* C49 hafnium disilicide [Cmcm, no. 63]: DFT-PBEsol bulk modulus 140 GPa
* TaMoC2 [P63/mmc]: DFT (r2SCAN) bulk modulus 342 GPa
* SmIrIn [Pnma, no. 62]: DFT (r2SCAN) bulk modulus 115 GPa
* Sc2Ti2O7 [C2/m]: DFT (r2SCAN) bulk modulus 147 GPa
* hexagonal neodymium(III) hydroxide: DFT (r2SCAN) bulk modulus 72 GPa
* NaNbTe2 [P-6m2, no. 187]: r²SCAN+rVV10 bulk modulus 52 GPa
* Nb2Fe3Al3 [R-3m]: DFT (r2SCAN) bulk modulus 139 GPa
* Tl2In3Re5O20 [C2/c, no. 15]: DFT (r2SCAN) bulk modulus 21 GPa
* Rb2Rh4SiAs3 [P4mm, no. 99]: DFT (r2SCAN) bulk modulus 50 GPa
* titanium silicocarbide MAX phase: DFT (r2SCAN) bulk modulus 193 GPa; vs expt.: bulk modulus 206 GPa (diamond-anvil cell XRD)
* GaVO4 (gallium vanadate) [Cmcm, no. 63]: r²SCAN+U+rVV10 bulk modulus 114 GPa
* ordered Cd0.5Zn0.5In2Se2S2 [F-43m, no. 216]: DFT (r2SCAN) bulk modulus 68 GPa
* KNaAg2Zn2Si2O8 [P1]: DFT (r2SCAN) bulk modulus 92 GPa
* KSrTiTaN4 [P4/nmm]: DFT (r2SCAN) bulk modulus 97 GPa
* Ta2MnSi6 [Immm, no. 71]: DFT (r2SCAN) bulk modulus 170 GPa
* In3Nb2O4 [P-3m1]: r²SCAN+rVV10 bulk modulus 116 GPa
* cubic perovskite NaMoO3: r²SCAN+rVV10 bulk modulus 218 GPa
* Ag6Mo2O9 [R-3m, no. 166]: DFT (r2SCAN) bulk modulus 67 GPa
* Zr11C10O2 [P-3m1]: DFT (r2SCAN) bulk modulus 215 GPa
* Al3BC [R3m, no. 160]: DFT (r2SCAN) bulk modulus 149 GPa
* LaCoBe [P4/nmm]: DFT (r2SCAN) bulk modulus 44 GPa
* Er2O2Se (erbium oxyselenide) [P-3m1, no. 164]: DFT (r2SCAN) bulk modulus 127 GPa
* OsInGa2 [P42/mnm]: r²SCAN+rVV10 bulk modulus 126 GPa
* Ti19N20 [I4/m, no. 87]: DFT (r2SCAN) bulk modulus 284 GPa
* KBaHgS2F [Pmmn]: r²SCAN+rVV10 bulk modulus 46 GPa
* Cs4Zr5O12 [P6_3/mmc, no. 194]: r²SCAN+rVV10 bulk modulus 83 GPa
* NaYMnO4 [Pbcm]: DFT (r2SCAN) bulk modulus 125 GPa
* ZnGa2Se2S2 [P-42m]: r²SCAN+rVV10 bulk modulus 53 GPa
* CaCoPt4AuSn [P4/mmm]: DFT (r2SCAN) bulk modulus 152 GPa
* ScGeO [P4/nmm]: DFT (r2SCAN) bulk modulus 108 GPa
* 1T-titanium ditelluride [P-3m1, no. 164]: r²SCAN+D4 bulk modulus 28 GPa; vs expt.: bulk modulus 28.6 GPa (1T, CdI2-type trigonal, powder, high-pressure synchrotron XRD)
* Ac3InN [Pm-3m]: DFT (r2SCAN) bulk modulus 61 GPa